DFT results

When chalcopyrite AgAlS₂ (space group I4̄2d, #122) (geometry: r2SCAN) is calculated with LC-ωPBE, the calculated Eg^dir is 8.20 eV. In experiments on it, the band gap is 3.13 eV (single crystal, room-temperature gap). When α-V2O5 (space group Pmmn) is calculated with r2SCAN0, the calculated Eg^dir is 5.00 eV. When V2O5 (Pmmn) is measured, the smallest direct gap is 2.3 eV (powder, diffuse reflectance). We ran HSE06, corrected for spin-orbit coupling on natrotantite (Na₂O₁₁Ta₄) and found that its calculated Eg^dir is 5.15 eV. Experiment gives it a smallest direct gap of 4.5 eV (powder, UV-vis diffuse reflectance). When AsK₃Se₁₁Ta₂ (space group Cc, #9) is calculated with r2SCAN0, the calculated Eg^dir is 2.98 eV. When CdCsInTe₃ (space group C2/c, #15) (geometry: r2SCAN-rVV10) is calculated with r2SCAN0, the calculated Eg^dir is 3.00 eV. Experimentally, it has a band gap of 1.78 eV (monoclinic). We ran HSEsol on Al₂MnO₄ spinel (space group Fd3̄m, #227) and found that its calculated Eg^dir is 4.60 eV. We ran evGW0 on CsCl-type CsI (geometry: r2SCAN-rVV10) and found that its calculated Eg^dir is 6.67 eV. In the lab, it shows a band gap of 6.2 eV. When vacancy-ordered double perovskite Br₆Cs₂Sn (space group Fm3̄m, #225) is calculated with r2SCANh, the calculated Eg^dir is 2.53 eV.